{"compound": "LuNbO₃", "space_group": "Pbca", "method": "r2SCAN+rVV10", "calculated band gap [eV]": 1.67}
{"compound": "Fe4Ge3", "space_group": "Cmcm", "method": "r2SCAN meta-GGA", "calculated band gap [eV]": 0.00}
{"compound": "MgMo2CN2", "space_group": "R-3m", "method": "r2SCAN meta-GGA", "calculated band gap [eV]": 0.00}
{"compound": "ordered Ba₀.₅Ca₀.₅ReO₃", "space_group": "P4₂/nmc", "method": "HSE06 hybrid DFT", "calculated band gap [eV]": 2.49}
{"compound": "MgGa2SiAs4", "space_group": "I-4", "method": "r2SCAN+rVV10", "calculated band gap [eV]": 0.97}
{"compound": "monoclinic Cu₂SiS₃", "method": "HSE06 hybrid DFT", "calculated band gap [eV]": 2.46, "measured": "band gap = 2.56 eV (powder)"}
{"compound": "post-perovskite MgGeO3", "space_group": "Cmcm", "method": "r2SCAN meta-GGA", "calculated band gap [eV]": 3.68, "measured": "MgGeO3 (Pbca): optical gap = 5.68 eV (polycrystal, 295 K, diffuse reflectance)"}
{"compound": "Rh2SbTe6", "space_group": "P-31m", "method": "r2SCAN meta-GGA", "calculated band gap [eV]": 0.00}